Simulation summary

Na2PdI6 in Fm-3m, cubic
functional: WC
cell volume per atom: 35.4 Å3/atom

SiO2 in P6222, +1% biaxial strain in the (10-10) plane
functional: SCAN
cell volume per atom: 13.7 Å3/atom
lab value: unstrained SiO2 (P6222): volume = 13.23 Å³/atom (diffraction)

21R-silicon carbide in R3m, rhombohedral, +4.5% uniaxial strain along [1-100]
functional: SevenNet-l3i5 (machine-learned potential)
cell volume per atom: 10.7 Å3/atom
lab value: unstrained SiC (P3m1): volume = 10.33 Å³/atom (diffraction)

ZrTiO4 (zirconium titanate) in P-4m2, tetragonal
functional: MACE-MPA-0 (machine-learned potential)
cell volume per atom: 11.1 Å3/atom

Mg2BiBr in R3m, rhombohedral
functional: r2SCAN+rVV10
cell volume per atom: 33.0 Å3/atom

4H-Au in P63/mmc
functional: vdW-DF-cx
cell volume per atom: 17.2 Å3/atom
lab value: Au (Fm-3m): volume = 16.96 Å³/atom (diffraction)

GaAs (gallium(III) arsenide) in P6_3/mmc, hexagonal, at 1.5 GPa
functional: rev-vdW-DF2
cell volume per atom: 23.9 Å3/atom
lab value: GaAs (F-43m) at ambient pressure: volume = 22.59 Å³/atom (diffraction)

CdZnO2 in Pmc2_1, orthorhombic
functional: PW91
cell volume per atom: 14.2 Å3/atom

alpha-gallia, +1% biaxial strain in the (0001) plane
functional: PET-OMat-S (machine-learned potential)
cell volume per atom: 10.2 Å3/atom
lab value: unstrained Ga2O3 (C2/m): volume = 10.44 Å³/atom (273 K, diffraction)

hcp ruthenium metal, at 10 GPa
functional: GFN1-xTB (tight binding)
cell volume per atom: 13.5 Å3/atom
lab value: Ru (P63/mmc) at ambient pressure: volume = 13.55 Å³/atom (diffraction)

Co2InFeO5 in P6_3/mmc, hexagonal
functional: PBE+U
cell volume per atom: 12.4 Å3/atom

Pd2GeSi in Pmc2_1, orthorhombic, +1.5% biaxial strain in the (001) plane
functional: DFT-PBEsol
cell volume per atom: 15.4 Å3/atom